ScZr2MgN [P4/mmm]; rev-vdW-DF2; energy of formation -0.8 eV/atom
Mo3WO12 [P1], -3% biaxial strain in the (001) plane; PET-OMAD-S (machine-learned potential); volume 13 Å³/atom
MgIr2Sn2 [P-3m1]; PBEsol; energy of formation -0.3 eV/atom
LiScPtSn [F-43m]; TPSS; energy of formation -0.9 eV/atom
Fe6ZnGe [P4/mmm], -1.6% (001) biaxial strain; r2SCAN; strain normal to the (001) plane 2.430 %
GaGe2Bi [I-42d]; r2SCAN+SOC (remark: doubtful: it includes the strain energy of another functional's geometry); energy of formation 0.1 eV/atom
Fr2PbCl4 [I4/mmm]; PBEsol; energy of formation -1.6 eV/atom
TiPdCuIn [F-43m]; r2SCAN; density 8.795 g/cm³; mean distance to the nearest neighbour 2.732 Å; lattice constant a 6.310 Å; mean distance from the Pd site to its 8 nearest neighbours 2.732 Å
Ni2Al3 [I4/mmm]; PET-OMat-S (machine-learned potential); volume 13 Å³/atom
Hf2TiCoV4Ge4 [Amm2]; PET-OMat-S (machine-learned potential); bulk modulus 138 GPa
Al5C3N [P63mc], under uniaxial strain of -0.5% in the [11-20] direction; LDA; energy relative to the unstrained cell 0.276 meV/atom; uniaxial stress, positive in tension -1.519 GPa
SrMgPdGe2 [I-4m2], under +3% shear between [100] and [001]; mBEEF; density of states within about 0.2 eV of the Fermi level 0.332 states/eV per atom; energy relative to the unstrained cell 1.916 meV/atom; shear stress 1.387 GPa
ScRhH6 [R-3m]; HSE06; calculated smallest direct gap 1.359 eV
wurtzite beryllium oxide, under uniaxial strain of -1.5% in the [0001] direction; PBEsol; lowest optical phonon at the zone centre (negative if imaginary) 327.8 cm⁻¹; mean lattice thermal conductivity at 300 K 381.7 W/(m K); lattice thermal conductivity across the c axis at 300 K 377.4 W/(m K); lattice thermal conductivity along the c axis at 300 K 390.3 W/(m K); mean lattice thermal conductivity at 300 K with a single isotope of each element 389.4 W/(m K); vs experiment: unstrained BeO (P63mc): thermal conductivity 2.2 W/(cm K) (ceramic, 99.5% BeO), thermal conductivity 260 W/(m K) (ceramic, 293 K); unstrained BeO (bromellite, P63mc): thermal conductivity 370 W/(m K) (in the basal plane)
TiV4W [F-43m]; LDA; density of states within about 0.2 eV of the Fermi level 1.412 states/eV per atom
PtSeTe [C2/m]; PET-OMat-S (machine-learned potential); energy of formation -0.4 eV/atom
TaVCo2Sb2 [P-4m2]; optB86b-vdW; volume 17 Å³/atom
TiTaC2 [P4mm]; PBEsol; density of states within about 0.4 eV of the Fermi level 0.288 states/eV per atom
Nb3Co4Zn [R-3m]; GAM (remark: doubtful: it includes the strain energy of another functional's geometry); energy of formation 0.0 eV/atom
Cu2HgPbS4 [I-42m], under an applied pressure of 2 GPa; PBEsol; density of states within about 0.2 eV of the Fermi level 0.263 states/eV per atom
PbCO2Cl [C2/m], +1% biaxial strain in the (010) plane; MN15; calculated band gap 6.2 eV
MnGaGe [P4/nmm], +0.75% shear strain between [110] and [001]; LDA; net moment 0.7 μB/atom; vs experiment: unstrained MnGaGe (P4/nmm): net moment 0.553 μB/atom (at 4.2 K, from the saturation magnetisation)
TiMo2S5Se [P3m1]; r2SCAN+D3(BJ); lowest optical phonon at the zone centre (negative if imaginary) 25.43 cm⁻¹
LuCuSi [P63mc]; HSE06; volume 17 Å³/atom; vs experiment: LuCuSi (P63/mmc): volume 17.33 Å³/atom (diffraction)
YRuP [P-62m]; HSE06; calculated band gap 0.0 eV
NaScS2 [R-3m]; PET-OMAD-S (machine-learned potential); mean lattice thermal conductivity at 300 K 5.878 W/(m K); lattice thermal conductivity across the c axis at 300 K 7.238 W/(m K); lattice thermal conductivity along the c axis at 300 K 3.157 W/(m K); mean lattice thermal conductivity at 300 K with a single isotope of each element 5.902 W/(m K)
Cs2KOI [P4/mmm]; HSE06; calculated smallest direct gap 1.554 eV
Fe2CoPb [F-43m]; PBEsol; elastic Debye temperature 286.1 K
Zr2Ta5NbO12 [P1]; DSH; calculated band gap 2.3 eV
SrZnO2 [R-3m], +2% biaxial strain in the (10-10) plane, other dimensions held; r2SCAN; energy relative to the unstrained cell 8.556 meV/atom; mean in-plane stress, positive in tension 3.497 GPa
Rb2PbSb2 [Ibam], using the Cs2PbSb2 cell parameters; HISS; calculated band gap 1.1 eV
platinum monogermanide [C2/m], under an applied pressure of 2 GPa; HSE06; density of states within about 0.2 eV of the Fermi level 0.315 states/eV per atom